First-principles data

Sc2S3 [No. 70] was studied in HSE06 hybrid DFT, where its volume equals 21.3 Å³/atom.
GeAs2Te4 [No. 166] was studied in r²SCAN+rVV10, where its volume equals 27.6 Å³/atom.
MgNb6O16 [No. 1] was studied in r2SCAN meta-GGA, where its volume equals 12.0 Å³/atom.
PbBrF [No. 62] was studied in revTPSS, where its volume equals 23.4 Å³/atom. Experiment gives PbBrF (P4/nmm) a volume of 22.10 Å³/atom (diffraction).
Within r2SCAN meta-GGA, Rh13Ag3In14 [P-3m1] is found to have a volume of 16.8 Å³/atom.
CsIn3Te4 [No. 15] was studied in HSEsol, where its volume equals 40.5 Å³/atom.
Within HSE06 hybrid DFT, ZnAl2S4 [No. 82] is found to have a volume of 21.1 Å³/atom. Experimentally, ZnAl2S4 (Fd-3m) has a volume of 17.88 Å³/atom (diffraction).
HgMo6S8 Chevrel phase was studied in r2SCAN meta-GGA, where its volume equals 18.7 Å³/atom.
Within r2SCAN meta-GGA, Pb4Hf3TiO12 [Pc] is found to have a volume of 13.9 Å³/atom.
Within r²SCAN+D4, Hf4C3F2 [No. 164] is found to have a volume of 13.1 Å³/atom.
Within r²SCAN+rVV10, LiIrSe2 [No. 164] is found to have a volume of 17.8 Å³/atom.
Within r²SCAN+rVV10, Ag3SnGe3SiP6 [No. 8] is found to have a volume of 19.8 Å³/atom.
KNaNbOF5 [No. 33] was studied in r2SCAN meta-GGA, where its volume equals 15.8 Å³/atom. As measured, it has a volume of 15.75 Å³/atom (153 K, diffraction).
Within r2SCAN meta-GGA, K6Na2BaPdSc4O12 [No. 2] is found to have a volume of 14.9 Å³/atom.
Within r²SCAN+rVV10, OsTe2 [No. 58] is found to have a volume of 23.0 Å³/atom. Experimentally, OsTe2 (Pa-3) has a volume of 21.81 Å³/atom (diffraction).
Within r²SCAN+rVV10, Ta3N4 [No. 139] is found to have a volume of 11.1 Å³/atom.
Within r²SCAN+D4, GeSi2As [P-3m1] is found to have a volume of 22.2 Å³/atom.
Si20C3 [No. 223] was studied in r2SCAN meta-GGA, where its volume equals 19.1 Å³/atom.
LuAlO3 [Ia-3] was studied in r2SCAN meta-GGA, where its volume equals 11.2 Å³/atom.
TaWSi4 [No. 123] was studied in r²SCAN+rVV10, where its volume equals 13.8 Å³/atom.
Within r2SCAN meta-GGA, MoON [No. 187] is found to have a volume of 12.4 Å³/atom.
InZrF5 [Cmce] was studied in r2SCAN meta-GGA, where its volume equals 15.1 Å³/atom.
NbMo2C2 [No. 166] was studied in r2SCAN meta-GGA, where its volume equals 12.0 Å³/atom.
Within r²SCAN+U, BiFeO3 [No. 9] is found to have a volume of 13.6 Å³/atom. Measurements on BiFeO3 (R3c) find a volume of 12.48 Å³/atom (diffraction).
Within HSE06 hybrid DFT, MgSnN2 [Pbam] is found to have a volume of 14.1 Å³/atom.
Y2HfGeTe6 [No. 12] was studied in r²SCAN+rVV10, where its volume equals 32.4 Å³/atom.
SrLaAlSiO6 [No. 216] was studied in HSE06 hybrid DFT, where its volume equals 10.3 Å³/atom.
Ag3HgVO4 [No. 1] was studied in r2SCAN meta-GGA, where its volume equals 15.4 Å³/atom.
Bi7Te [No. 12] (spin-unpolarized) was studied in r²SCAN+rVV10, where its volume equals 35.3 Å³/atom.
Within r2SCAN meta-GGA, MoTc4Si3 [No. 63] is found to have a volume of 13.6 Å³/atom.
ZnAl5 [No. 194] was studied in DFT (PBEsol), where its volume equals 15.9 Å³/atom.
K2CuV2O7 [No. 113] was studied in r²SCAN+rVV10, where its volume equals 16.2 Å³/atom.